Q: What does r2SCAN give for VCrW (I4mm)?
A: The lattice constant a is 2.993 Å, the unit cell dimension c is 9.008 Å, the mass per unit volume is 11.80 g/cm³ and the avg. NN distance r<sub>NN</sub> is 2.562 Å.

Q: What does HSE06+D3 give for AuC<sub>2</sub>N<sub>3</sub> (Cmcm) (+1.2% biaxial strain parallel to (001))?
A: The lattice constant a is 3.594 Å, the cell length b is 6.249 Å, the unit cell dimension c is 16.59 Å, the mass per unit volume is 4.687 g/cm³, the avg. NN distance r<sub>NN</sub> is 1.312 Å and the shortest center-to-vertex distance in the Au coordination polyhedron is 1.953 Å.

Task: estimate the r2SCAN result for Hg<sub>2</sub>SnGeAs<sub>4</sub> (I-4).
Answer: lattice constant a 6.059 Å, unit cell dimension c 11.74 Å, mass per unit volume 6.875 g/cm³ and avg. NN distance r<sub>NN</sub> 2.528 Å

Q: What does r2SCAN give for Al2PSb (P-4m2) (-1% biaxial strain in the (110) plane)?
A: The lattice constant a is 4.110 Å, the unit cell dimension c is 5.780 Å, the mass per unit volume is 3.515 g/cm³, the avg. NN distance r<sub>NN</sub> is 2.468 Å, the shortest center-to-vertex distance in the P coordination polyhedron is 2.421 Å and the longest P bond length in the first coordination shell is 2.421 Å.

Q: What does r2SCAN give for Rb<sub>2</sub>PtSe<sub>2</sub> (Immm) (+3.6% biaxial strain parallel to (100))?
A: The lattice constant a is 3.756 Å, the cell length b is 7.915 Å, the unit cell dimension c is 10.54 Å, the mass per unit volume is 5.552 g/cm³, the avg. NN distance r<sub>NN</sub> is 2.926 Å and the shortest center-to-vertex distance in the Pt coordination polyhedron is 2.498 Å.

Q: What does r2SCAN give for Rh<sub>4</sub>CuAl<sub>5</sub> (P4/mmm)?
A: The lattice constant a is 2.965 Å, the unit cell dimension c is 14.97 Å, the mass per unit volume is 7.700 g/cm³ and the avg. NN distance r<sub>NN</sub> is 2.574 Å.

Q: What does r2SCAN give for Li<sub>2</sub>PtO<sub>3</sub> (lithium platinate) (C2/m)?
A: The lattice constant a is 5.195 Å, the cell length b is 8.986 Å, the unit cell dimension c is 5.071 Å, the mass per unit volume is 7.673 g/cm³, the avg. NN distance r<sub>NN</sub> is 2.055 Å and the cell angle beta (conventional cell) is 110.0 deg.
Experiment gives it a = 5.184 Å (on the paper's own axes).

Task: estimate the PBEsol result for SnGe3S2Se2 (R3m) (-1.5% biaxial strain in the (0001) plane).
Answer: lattice constant a 3.845 Å, unit cell dimension c 40.13 Å, mass per unit volume 5.416 g/cm³, avg. NN distance r<sub>NN</sub> 2.641 Å, shortest center-to-vertex distance in the Se coordination polyhedron 2.644 Å and longest Se bond length in the first coordination shell 2.922 Å